| Crystal | Space group | Case | Functional | Remark | Result | observed |
|---|---|---|---|---|---|---|
| Co3Ag2 | P3m1 | Pd substituting for Ag (site 3 of 4), 25% Pd | DFT-PBEsol | - | a 2.636 Å; length of lattice vector c 21.32 Å; doped-site bond distance d_avg, averaged over the 12 nearest neighbours 2.679 Å; relative variation of the volume per atom -1.647 % | - |
| KSb4F13 | I-4 | neutral F vacancy (site 4 of 4), 36-atom cell | r2SCAN+D3(BJ)-ATM | doubtful | calculated largest eigenvalue gap in the neighborhood of the Fermi level 2.176 eV | - |
| InSbSe₃ | - | neutral Se vacancy defect (Vac_{Se}) (next to 1 In and 2 Sb) in a sheet, 20-atom supercell | mBEEF | - | electron affinity (EA) 4.92 eV | - |
| NbV4Ru | Amm2 | - | OFR2 | - | calculated electronic band gap 0.00 eV | - |
| LuScPd2 | Immm | - | DFT-PBEsol | - | a 4.712 Å; unit cell dimension b 4.716 Å; length of lattice vector c 6.651 Å; ρ 9.723 g/cm³; mean nearest-neighbour distance 2.884 Å; average distance between Lu and its 8 nearest neighbours 2.885 Å | - |
| CaY₂Se₄ | P2/m | Bi substituting for Se (Bi_{Se}) (4-fold site), sublattice concentration 1/16 | DFT (LDA) | - | M_tot per cell 0.901 Bohr magnetons; maximum local spin moment 0.257 Bohr magnetons | - |
| (001) SrMg₄Ag₂ surface | P4₂/mnm | 4.6 Å thick layer | PET-MAD-S 1.6 (machine-learned potential) | - | surface energy per unit area 0.82 J m-2 | - |
| δ-TaNO | - | - | DFT-r2SCAN | - | calculated lowest direct band-gap energy E_dir 2.341 eV | TaNO (C2/m): smallest direct gap = 2.59 eV (powder, optical) |
| (010) Ni₂VP₃ surface | Pmc2₁ | 8.6 Å thick layer | DFT-r2SCAN | - | net spin moment 0.27 μB/atom | - |
| Ga₃PAsSb | P3m1 | neutral antisite P on the Ga sublattice (P_{Ga}) (next to 3 As and 1 P), 36-atom supercell | DFT-r2SCAN | - | mean outward displacement of first-shell atoms from the defect site 0.037 Å; maximum host-atom displacement Δr_max 0.105 Å | - |
| HfRhNiZn | I-4m2 | (100) surface, 10.1 Å film | TASK | - | electronic density of states near the Fermi level (within about 0.2 eV) 0.504 states/eV per atom | - |
| enargite Cu₃AsS₄ | - | Ir substituting for As (Ir_{As}), sublattice concentration 1/4 | GAM | doubtful: it includes the strain energy of another functional's geometry | substitution energy 0.57 eV | - |